Measurements on Cu2HgI4 (I-42m) find a volume of 32.45 Å³/atom (diffraction).
Q: What does r2SCAN+rVV10 give for β-copper(I) tetraiodomercurate(II) (space group I-42m)?
A: The volume per atom is 32 A^3/atom.